DFT results

Y2C electride (R-3m); r2SCAN; lattice constant a 3.618 Å; lattice constant c 18.39 Å; vs measured: a = 3.625, c = 17.964 Å (diffraction)
InGa2AlSb4 (P-4m2), neutral Al-on-Sb antisite (next to 2 Ga and 2 In), 32-atom cell, from the pure elements; MACE-MPA-0+D3(BJ) (machine-learned potential); defect formation energy 1.11 eV
1T-platinum ditelluride, rhenium incorporated on the platinum sublattice (Re<sub>Pt</sub>), 1/9 substitution; PBEsol; density of states within about 0.4 eV of the Fermi level 0.430 states/eV per atom
NbV<sub>4</sub>Mn<sub>5</sub> (P4/mmm), (101) face, slab thickness = 5.6 Å; PBEsol; work function 4.03 eV
TiMn4Sn (F-43m), neutral Sn-on-Ti antisite, 24-atom cell, from the pure elements; r2SCAN (remark: doubtful: it includes the strain energy of another functional's geometry); defect formation energy 2.73 eV
CrAl<sub>12</sub> (Im-3), (001) face, slab thickness = 3.7 Å; rMS-RPBEl; density of states within about 0.2 eV of the Fermi level 0.446 states/eV per atom; spin polarisation near the Fermi level -25.59 %; largest spin moment on one atom 3.447 μB
SrCuAsF (P4/nmm); PET-MAD-S 1.6 (machine-learned potential); bulk modulus 69 GPa
TiPdNiAu (I-4m2); PBEsol; elastic Debye temperature 347.6 K
CdHg<sub>4</sub>Te<sub>5</sub> (I-4m2), (100) face, slab thickness = 9.2 Å; r2SCAN; calculated smallest direct gap 0.972 eV; vs measured: bulk Hg0.8Cd0.2Te (alloy, F-43m): band gap 0.16 eV (298 K, optical absorption)
Hf<sub>3</sub>ZrN (Pm-3m), carbon incorporated on the nitrogen sublattice (C<sub>N</sub>), 1/8 substitution; HISS; density of states within about 0.4 eV of the Fermi level 0.740 states/eV per atom
AlTiSiN (P6<sub>3</sub>mc), (10-10) face, slab thickness = 4.9 Å; r2SCAN (remark: doubtful: the cells may differ in a second way, such as a distortion that only some of them made, so their differences needn't come from the stated change); mean distance to the nearest neighbour 2.092 Å; shortest distance between two atoms 1.807 Å
AgCu5 (Amm2), (010) surface, 6.6 Å film; PBEsol; work function 4.43 eV
Pt<sub>2</sub>BiSb (P-6m2), neutral oxygen in an interstitial position (O<sub>i</sub>), 32-atom supercell, elemental reference states; PBEsol; defect formation energy -0.09 eV
ZrTiIr (C2/m), yttrium incorporated on the zirconium sublattice (Y<sub>Zr</sub>), 1/12 substitution; r2SCAN; substitution energy 0.48 eV
Hf<sub>2</sub>PdSi<sub>2</sub> (Immm), (100) face, slab thickness = 3.8 Å; r²SCAN+SOC; density of states within about 0.2 eV of the Fermi level 0.909 states/eV per atom
Sc<sub>5</sub>GaN<sub>6</sub> (P4/mmm), silicon incorporated on the nitrogen sublattice (Si<sub>N</sub>) (site 3 of 4), 16.7% Si substitution; r2SCAN; lattice constant a 3.152 Å; lattice constant c 15.86 Å; mean distance from the doped site to its 6 nearest neighbours 2.831 Å; change in volume per atom 17.36 %
KAsSeO<sub>6</sub> (P312), (11-20) face, slab thickness = 9.7 Å; SevenNet-0 (machine-learned potential); surface energy 0.38 J/m2
Cs<sub>2</sub>CuMnCl<sub>6</sub> (I4/mmm); PBEsol+DMFT (remark: doubtful: differences from other cells or methods may come from unequal k-meshes, smearings or other settings); largest lasting moment of a d shell in the paramagnet 4.147 μB; largest instantaneous moment of a d shell 4.221 μB
In<sub>3</sub>Al<sub>3</sub>P<sub>4</sub>Sb<sub>2</sub> (P1), neutral oxygen in an interstitial position (O<sub>i</sub>), cell size N<sub>atoms</sub> = 24; HSE06; calculated widest gap near the Fermi level 0.813 eV; calculated gap between filled and empty levels 0.813 eV
B<sub>2</sub>CS (I-42d); LDA; hole mass (harmonic mean over directions) 0.340 m_e
Rb<sub>2</sub>Li<sub>2</sub>ZrTe<sub>4</sub> (C2), neutral lithium vacancy defect (Vac<sub>Li</sub>) (site 2 of 2), 36-atom supercell, elemental reference states; r²SCAN+D3(BJ) (remark: doubtful: it includes the strain energy of another functional's geometry); defect formation energy 2.83 eV
BaMg<sub>2</sub>PNO<sub>8</sub> (P3); rSCAN; volume 14.2 Å³/atom
PtHg<sub>4</sub>Cu<sub>3</sub> (Pmmm); r²SCAN-L; calculated band gap 0.00 eV
nevskite (bismuth monoselenide) (P-3m1), silver incorporated on the bismuth sublattice (Ag<sub>Bi</sub>) (site 2 of 3), 1/18 substitution; LDA (remark: doubtful); substitution energy 0.92 eV